Simulation summary

Formula  Symmetry  Case  experiment  Method  Remark  Result
TiTaAg2  #187  -  -  EAM (force field)  without LO-TO splitting  top zone-centre optical mode 210 1/cm
BeCl2  #152  -  -  LDA  -  theoretical min. direct gap 6.278 eV
NaInO2  #166  under uniaxial strain of +1% in the [0001] direction  -  PBEsol+D3(BJ)  -  me* 0.27 m0
LiF  Fm-3m  -  band gap = 14.0 eV (approximate value)  GW (G₀W₀@PBE)  -  theoretical band gap Eg 13.6 eV
GeC  #166  +2.4% equibiaxial strain in (0001)  -  PBEsol on HSE06 bands with spin–orbit coupling  doubtful  μp at 300 K (isotropic average) 545.3 cm²/Vs; ⟨μh⟩ in the strained plane (300 K) 759.0 cm²/Vs; μh,⊥ (⊥ to strained plane, T = 300 K) 118.1 cm²/Vs
K4ZnP2  #166  -  -  GGA-PBEsol  -  bulk modulus B0 18 GPa
TiTaRu2  #123  -  -  r²SCAN  -  length of lattice vector a 3.093 Å; unit cell dimension c 6.283 Å; mass per unit volume 11.91 g/cm³; mean NN distance 2.678 Å
TiHfCP  P3m1  -  -  r²SCAN  -  basal-plane ρλ 12.16 10⁻¹⁶ Ω m²; ρλ figure of merit for c-axis transport 19.48 10⁻¹⁶ Ω m²
AlMo  #65  -  -  GGA-PBEsol  -  bulk resistivity at room temperature 8 μΩ·cm
VMoN  #109  -  -  optB88-vdW  -  E_form -0.7 eV per atom
RuCuAl  #107  -  -  GGA-PBEsol  -  mean ρ0 × λ over crystal directions 7.591 10⁻¹⁶ Ω m²; basal-plane ρλ 6.329 10⁻¹⁶ Ω m²; ρλ figure of merit for c-axis transport 12.63 10⁻¹⁶ Ω m²; Poisson's ratio (Voigt–Reuss–Hill average) 0.341; longitudinal wave velocity of the polycrystalline aggregate 5.808 km s⁻¹; transverse sound velocity vt of the polycrystalline aggregate 2.852 km s⁻¹
CdMgSe2  #160  -  -  GGA-PBEsol  -  bulk modulus B0 50 GPa
NbWMo2  #65  -  -  GGA-PBE  -  V/N 16 Å3/atom
body-centered cubic Na  -  I-43d symmetry prior to optimization  volume = 37.98 Å³/atom (78 K, diffraction)  GGA-PBEsol  doubtful  V/N 35 Å3/atom
diamond-cubic Ge  -  -  volume = 22.63 Å³/atom (298 K, diffraction)  LDA  -  V/N 22 Å3/atom
rock-salt SrS  #225  -  -  GGA-PBE  -  directionally averaged hole effective mass (harmonic mean) 0.522 m0